{"compound": "Co3O4", "space_group": "No. 227", "method": "r2SCAN+D3", "remark": "D3 may have made this false", "elastic constant C33 [GPa]": 321, "elastic constant C44 [GPa]": 110, "elastic constant C66 [GPa]": 110}
{"compound": "Si2ON2", "space_group": "Cmc21", "method": "vdW-DF2", "elastic constant C33 [GPa]": 329, "elastic constant C44 [GPa]": 137, "elastic constant C66 [GPa]": 72.0}
{"compound": "hematite (Fe2O3)", "method": "PBE+D3", "elastic constant C33 [GPa]": 266, "elastic constant C44 [GPa]": 65.5, "elastic constant C66 [GPa]": 75.2, "measured": "C33 = 299.2 GPa (single crystal, 298 K, ultrasonic), C44 = 85 GPa (hematite, single crystal), C66 = 93.5 GPa (hematite, single crystal)"}
{"compound": "rock-salt RbCl", "method": "revPBE", "elastic constant C33 [GPa]": 22.9, "elastic constant C44 [GPa]": 5.3, "elastic constant C66 [GPa]": 5.3, "measured": "C44 = 4.7 GPa (295 K)"}
{"compound": "cubic perovskite KMgF3", "method": "SCAN", "elastic constant C33 [GPa]": 163, "elastic constant C44 [GPa]": 52.0, "elastic constant C66 [GPa]": 52.0, "measured": "C44 = 50 GPa (298 K, ultrasonic pulse superposition)"}
{"compound": "MnWO4", "space_group": "P2/c", "method": "vdW-DF3-opt2", "elastic constant C33 [GPa]": 270, "elastic constant C44 [GPa]": 69.5, "elastic constant C66 [GPa]": 46.0}
{"compound": "AlB2-type HfB2", "method": "r2SCANh", "elastic constant C33 [GPa]": 471, "elastic constant C44 [GPa]": 277, "elastic constant C66 [GPa]": 287}
{"compound": "alpha-Zr", "method": "RPBE", "elastic constant C33 [GPa]": 158, "elastic constant C44 [GPa]": 28.6, "elastic constant C66 [GPa]": 41.4, "measured": "C33 = 164.8 GPa (hcp, single crystal, 298 K), C44 = 32.07 GPa (single crystal, 300 K), C66 = 35.5 GPa (α, single crystal)"}
{"compound": "Bi2ZnB2O7", "space_group": "No. 32", "method": "r2SCAN0", "elastic constant C33 [GPa]": 189, "elastic constant C44 [GPa]": 63.2, "elastic constant C66 [GPa]": 52.3}
{"compound": "NaNO2", "space_group": "Imm2", "method": "HSE06", "elastic constant C33 [GPa]": 61.0, "elastic constant C44 [GPa]": 13.2, "elastic constant C66 [GPa]": 11.2}
{"compound": "L12 Cu3Au", "space_group": "Pm-3m", "method": "RPBE", "elastic constant C33 [GPa]": 156, "elastic constant C44 [GPa]": 59.1, "elastic constant C66 [GPa]": 59.1, "measured": "C44 = 66.3 GPa (fcc, single crystal, ordered)"}
{"compound": "cubic BaZrO3", "method": "BLYP", "elastic constant C33 [GPa]": 269, "elastic constant C44 [GPa]": 82.6, "elastic constant C66 [GPa]": 82.6}
{"compound": "CsCl-type YMg", "method": "revPBE+D3", "elastic constant C33 [GPa]": 53.6, "elastic constant C44 [GPa]": 42.9, "elastic constant C66 [GPa]": 42.9, "measured": "C44 = 39 GPa"}
{"compound": "Rh", "space_group": "Fm-3m", "method": "r2SCAN0", "elastic constant C33 [GPa]": 501, "elastic constant C44 [GPa]": 224, "elastic constant C66 [GPa]": 224, "measured": "C44 = 184.1 GPa (single crystal, 300 K)"}
{"compound": "BaMnF4", "space_group": "Cmc21", "method": "r2SCAN0", "elastic constant C33 [GPa]": 74.1, "elastic constant C44 [GPa]": 23.1, "elastic constant C66 [GPa]": 24.4}
{"compound": "kieserite-type FeSO4·H2O", "method": "r2SCAN+rVV10", "elastic constant C33 [GPa]": 73.5, "elastic constant C44 [GPa]": 25.3, "elastic constant C66 [GPa]": 26.9}